DFT results

Task: estimate the HSE06 hybrid DFT result for Sr2MoW3S12 in C2.
Answer: theoretical band gap 1.23 eV

Q: What does GGA-PBEsol give for the MgHg3ZnTe5 (11-20) surface in R3m (9.1 Å slab)?
A: The theoretical band gap is 1.05 eV.

Task: estimate the HISS result for the CaMnRuSi2 (100) surface in I-4m2 (4.0 Å slab).
Answer: theoretical band gap 0.00 eV

Task: estimate the r2SCAN meta-GGA result for the (10-11) surface of ilmenite-type MgGeO3 in R-3 (4.1 Å film).
Answer: theoretical band gap 3.51 eV
In experiments on bulk MgGeO3 (Pbca), the optical gap is 5.68 eV (polycrystal, 295 K, diffuse reflectance).

Task: estimate the HSE06 hybrid DFT result for the (11-20) surface of Zr2Se in P63/mmc (5.2 Å film).
Answer: theoretical band gap 0.00 eV

Q: What does HSE06 hybrid DFT give for the Fe4CoPt2Ni (110) surface in P4mm (7.5 Å slab)?
A: The theoretical band gap is 0.00 eV.

Task: estimate the HSE06 hybrid DFT result for the Sc2Te3 (010) surface in C2/m (6.1 Å slab).
Answer: theoretical band gap 1.42 eV

Task: estimate the r2SCAN meta-GGA result for the CoGeTe (001) surface in Pbca (5.5 Å slab) (remark: doubtful: the gap is so narrow that the bands may be crossed or inverted).
Answer: theoretical band gap 0.11 eV
In the lab, bulk CoGeTe (orthorhombic, Pbca) shows a band gap of 0.6 eV (approximate).

Task: estimate the GW (G₀W₀@HSE06) result for InNbO4 in P2/c.
Answer: theoretical band gap 5.23 eV

Task: estimate the HSE06+D3(BJ) result for an isolated sheet of Sn4SSe7 in Cm (2-layer stack).
Answer: theoretical band gap 1.43 eV

Q: What does PBE0-1/3 give for CuSbS3 in C2/m?
A: The theoretical band gap is 2.71 eV.

Task: estimate the HSE06 hybrid DFT result for the YPd2Ga (100) surface in Pnma (7.3 Å slab).
Answer: theoretical band gap 0.00 eV